First-principles data

Sr2Bi2O2Se3 [C2/m], at 2 GPa; HSE06; calculated bandgap energy 1.66 eV
tetragonal PtZn8 [I4/mmm]; MVS; calculated bandgap energy 0.00 eV
orthorhombic Cs2PdS2 [Immm]; HSE06; calculated bandgap energy 2.23 eV
rhombohedral InAlO3 [R3c], in the BiAlO3 lattice; DD-r²SCANH; calculated bandgap energy 4.35 eV
tetragonal CoIn2S4 [I-4]; HSE06; calculated bandgap energy 2.37 eV
monoclinic Cd3Sn2Se2Te3 [C2/m], -1.5% (001) biaxial strain; WC; calculated bandgap energy 0.00 eV
Dy2BiO2 [I4/mmm], at 5 GPa; EV93; calculated bandgap energy 0.00 eV; vs experimental value: Dy2BiO2 (ThCr2Si2 type, I4/mmm) at ambient pressure: band gap 0 eV (a metal, no gap)
C5H5ClIN [P21/m], -2.25% uniaxial strain along [001]; HSE06+D3; calculated bandgap energy 3.07 eV
hexagonal Ru3GaGe2 [P6/mmm], P6/mmm ordering, 30% unlike pairs; HSE06; calculated bandgap energy 0.00 eV
AgAlGeO4 [I-4], I-4 order with 33% unlike pairs; HSE06; calculated bandgap energy 2.43 eV
monoclinic SeOCl2 [P2_1/m], at 2 gigapascals; HSE06+D3(BJ); calculated bandgap energy 3.63 eV
Ta2VN3 [P-6]; r2SCAN; calculated bandgap energy 0.00 eV
Zr2AlO [P63/mmc], on the lattice of Ti2AlO; PBEsol+U; calculated bandgap energy 0.00 eV
Mn2Co5Pt [P4mm]; vdW-DF2; calculated bandgap energy 0.00 eV
tetragonal CuSiP2 [I-42d], ε_[100] = -3.6%, uniaxial; SG4; calculated bandgap energy 0.00 eV
tetragonal MnPd4CuGa2 [P4/mmm]; LDA; calculated bandgap energy 0.00 eV
rhombohedral TiFeO3 [R-3c]; PBEsol (remark: not the ground state); calculated bandgap energy 0.00 eV
Bi2CN2O2 [P-3m1]; DD-PBE0; calculated bandgap energy 3.01 eV
trigonal Ta3CrAl2C2 [P3m1], +3% (0001) biaxial strain, out-of-plane dimension fixed; HISS; calculated bandgap energy 0.00 eV
tetragonal HfZrAg [I4mm]; PBEsol+SOC; calculated bandgap energy 0.00 eV
FePdNi6 [P-6m2]; PBEsol; calculated bandgap energy 0.00 eV
tetragonal InAl4PSb4 [I-4], at 1 gigapascals; M05; calculated bandgap energy 2.51 eV
cubic Cu3AsS4 [P-43m], under uniaxial strain of +3% in the [001] direction, other dimensions fixed; HSE06; calculated bandgap energy 0.00 eV; vs experimental value: unstrained Cu3AsS4 (phase not stated): band gap 1.24 eV (298 K)
tetragonal Ba4PBiS [I4mm], at 1 gigapascals; r2SCAN; calculated bandgap energy 0.82 eV
trigonal SnSeO [P3_1], +1% (0001) biaxial strain; LDA; calculated bandgap energy 0.94 eV
monoclinic In3PAsSb [Pm], ε_[100] = -3.6%, uniaxial; B1WC (remark: doubtful); calculated bandgap energy 0.30 eV
monoclinic Ba2Au6Tl5In [Pm]; AM05; calculated bandgap energy 0.00 eV
cubic Rh [Fm-3m], ε_[111] = +2.4%, uniaxial; HSE06; calculated bandgap energy 0.00 eV; vs experimental value: unstrained Rh (Fm-3m): band gap 0 eV (a metal, no gap)
orthorhombic In3Ga2As3Sb2 [Imm2]; vdW-DF-cx; calculated bandgap energy 0.00 eV
Hf3SnSe7Te [P3m1], +1.6% biaxial strain in the (0001) plane; LDA; calculated bandgap energy 0.00 eV
tetragonal Ta5WFe4 [P4/mmm], at 3 gigapascals; HSE06; calculated bandgap energy 0.00 eV
tetragonal LuB2C2 [P4/mbm], +3% shear, axes [110] and [001]; PBEsol; calculated bandgap energy 0.00 eV; vs experimental value: unstrained LuB2C2 (phase not stated): band gap 0 eV (a metal, no gap)